DFT results

Compound; Symmetry; Case; Functional; Calculated band gap [eV]; measured
Nb2Co4AlGa; P4/mmm; P4/mmm order with 100% unlike pairs; OFR2; 0.00; -
PdCo3; P63/mmc; spins 120° order; GGA-PBEsol; 0.00; -
HfFe2Sn3; Cmmm; -; LDA; 0.00; -
Sr3Ti2O7; Imm2; on the lattice of Ca3Ti2O7; HSE; 3.45; unstrained Sr3Ti2O7 (I4/mmm): band gap 3.14 eV (powder, UV-visible diffuse reflectance)
SnMo2S3Se3; P3m1; -; r2SCAN+D3(BJ); 0.00; -
MgLa2Co2; Cmmm; -1.2% uniaxial strain along [001]; BEEF-vdW; 0.00; -
α-Ga2O3; R-3c; +2.25% shear strain between [11-20] and [1-100]; HSE; 4.53; unstrained Ga2O3 (α, corundum, R-3c): band gap 5.1 eV
Cu6Pd2BiSb; P-6m2; -; PBEsol+DMFT; 0.00; -
CsNa2P; Fm-3m; -; LDA; 0.83; -
β-tellurium dioxide; Pbca; -3% biaxial strain in the (001) plane; mBJ; 3.20; unstrained TeO2 (Pbca): optical gap 3.7 eV (optical absorption)
carbon dioxide-III; -; at 0.5 GPa; r2SCAN+D3(BJ); 7.33; -
C10H2F4O2Te; P-1; -; r2SCANh; 3.52; -
CaAu4In2Sn; R-3m; -; optB88-vdW; 0.00; -
Mn3Ni; I4/mmm; -; GGA-PBEsol; 0.00; -
TaNbPdTe6; Cm; -; rev-vdW-DF2; 0.00; -
α-Al4SiC4; -; -; HSEsol; 1.90; band gap 2.5 eV (hexagonal wurtzite-type Al4SiC4, phase modulated spectroscopic ellipsometry)